| compound | space group | case | theory | remark | computed direct band gap [eV] | observed |
|---|---|---|---|---|---|---|
| LaYO3 | P3m1 | (11-20) surface, 9.5 Å film | BLYP | - | 2.985 | - |
| In₃PAsSb(100) surface | Imm2 | 8.9 Å film | PBEsol | - | 0.604 | - |
| alpha-molybdenum ditelluride | - | two-dimensional (2D) nanosheet, 2 layers | HSE03 | - | 1.344 | bulk MoTe2 (P63/mmc): smallest direct gap 1.06 eV (spectroscopic ellipsometry) |
| 3R-molybdenum disulphide | R3m | two-dimensional (2D) nanosheet, 1 layer | LDA | - | 1.856 | - |
| InBeN | Cmce | (001) surface, 5.0 Å film | r2SCAN | - | 1.171 | - |
| Cd₂PI(112̄0) surface | P3m1 | 4.3 Å film | PBEsol | - | 2.567 | - |
| alpha-cristobalite silicon dioxide(100) surface | P4₁2₁2 | 10.1 Å film | PBE0@PBE | - | 5.143 | bulk SiO2 (P42/mnm): optical gap 8.75 eV (single crystal, 290 K, optical absorption threshold) |
| gallium(II) sulfide | P6̄m2 | two-dimensional (2D) nanosheet, 3 layers | PBE+D4 | - | 1.901 | bulk GaS (phase not stated): smallest direct gap 3.05 eV (single crystal, 77 K) |
| c-boron nitride(110) surface | - | 11.5 Å film | HSEsol | - | 4.374 | BN (hexagonal (layered), P63/mmc): smallest direct gap 6.42 eV (film, 300 K, photocurrent excitation spectroscopy) |
| MoW₂S₆ | Cm | two-dimensional (2D) nanosheet, 1 layer | HSE06@PBE | - | 2.215 | - |
| GaAl4P5 | Imm2 | (100) surface, 5.8 Å film | HSE06@PBE | - | 1.284 | - |
| Al₆P₂As₃Sb(010) surface | Cm | 18.2 Å film | HSE06@PBE | - | 2.098 | - |
| SnGeSb4Se4Te4 | Cm | - | HSE06 | doubtful: the gap is so narrow that the bands may be crossed or inverted | 0.118 | - |
| Zr₂SnPtS₈ | C2/m | two-dimensional (2D) nanosheet, 2 layers | PBE0@PBE | - | 2.603 | - |
| LiCuClBr | P3m1 | - | HSE06 | - | 3.183 | - |
| Sr2PdO3 | Immm | - | PBE | - | 0.477 | - |
| LiBC | P63/mmc | (11-20) surface, 4.1 Å film | LDA | - | 0.485 | - |
| BiSbTe₃ | R3m | two-dimensional (2D) nanosheet, 2 layers | HSE06@PBE | - | 0.722 | - |
| CaZn₂Sb₂(112̄0) surface | P3̄m1 | 4.4 Å film | LDA | - | 1.523 | bulk CaZn2Sb2 (P-3m1): band gap 0.26 eV (polycrystal, thermal gap from the Seebeck maximum) |
| TaSiC₂(112̄0) surface | R3m | 6.4 Å film | PBE | - | 0.439 | - |
| In₂Ga₂Se₃Te | Pm | two-dimensional (2D) nanosheet, 1 layer | HSE06@PBE | - | 1.814 | - |
| scandium tantalate | C2/c | - | HSE03 | - | 5.262 | - |
| Sc2O3 | P-3m1 | (11-20) surface, 10.1 Å film | PBEsol | - | 3.099 | bulk Sc2O3 (cubic, Ia-3): band gap 6.0 eV |
| anhydrite (calcium sulphate) | - | (100) slab, 10.5 Å film | r2SCAN+D3(BJ)-ATM | - | 6.567 | - |
| A-lanthana(0001) surface | - | 6.0 Å film | HSE06@PBE | - | 5.523 | La2O3 (C-form, Ia-3): optical gap 5.6 eV (film, onset of strong absorption, UV absorption edge) |
| InVC₂ | R3m | - | HSEsol | - | 1.747 | - |
| titania | P3₁21 | - | PBEsol | - | 3.473 | TiO2 (anatase, I41/amd): smallest direct gap 3.5 eV |
| HgZn₅Te₆ | Cm | - | HSE06@PBE | - | 1.645 | - |
| In₂SeS | R3m | two-dimensional (2D) nanosheet, 3 layers | PBE0@PBE | - | 2.130 | - |
| aluminum arsenide | - | (110)-oriented film, about 10 Å thick | PBE | - | 1.315 | - |
| Sb2Te3 | R-3m | sheet, 3 layers | r2SCAN | - | 0.295 | - |
| 4H-tin(IV) sulfide | P6₃mc | two-dimensional (2D) nanosheet, 4 layers | PBE+D3(BJ) | - | 1.529 | bulk SnS2 (CdI2 type, P-3m1): smallest direct gap 2.88 eV (single crystal, forbidden direct transitions, optical absorption) |